Computed values

* ordered Ga1.5Al0.5O3 (Cm), (001) biaxial strain, ε = +1.5%: PBEsol V/N 10.5 A^3/atom
* TlPbI3 (Pm-3m), pressurized to 4 GPa: PBE electron band mass 0.11 m_e
* Hg3AsSe4I, sheet, +0.5% biaxial strain in its plane: HSE06@PBE (remark: doubtful) VBM depth below vacuum 6.24 eV
* Cu2NiSn (Amm2), (001) biaxial strain, ε = -1%: PET-OMat-S (machine-learned potential) strain energy Es 1.492 meV/atom, mean biaxial stress (tension positive) -1.719 GPa
* MnGeN2 (P3m1): HSEsol (remark: not the ground state) theoretical E_gap 0.00 eV; vs observed: MnGeN2 (Pna21): band gap = 2.5 eV (powder, diffuse reflectance)
* Hf2NSe (Pmm2): vdW-DF2 theoretical E_gap 0.00 eV
* YBaCuRuO5 (P4mm): PBEsol theoretical E_gap 0.00 eV
* ordered Sn0.125Si0.875C (Pm), (001) biaxial strain, ε∥ = +1.5%, ε⊥ = 0: HSE06@PBE theoretical minimum vertical band gap 2.601 eV
* Cd3Se2Te (Cmc21), +2% biaxial strain in the (010) plane: PBEsol strain energy Es 5.392 meV/atom, mean biaxial stress (tension positive) 1.527 GPa
* LiBiI4 (Imma), +1% biaxial strain in the (001) plane: PBE V/N 41.2 A^3/atom
* Cu2Ag5In3 (Pm), -3% biaxial strain in the (001) plane: PBE DOS within ~0.2 eV of EF 0.343 states/eV per atom, strain energy Es 9.766 meV/atom, mean biaxial stress (tension positive) -2.766 GPa
* Na6SbBi (P-6m2): r²SCAN elastic-constant Debye temperature TD 214.3 K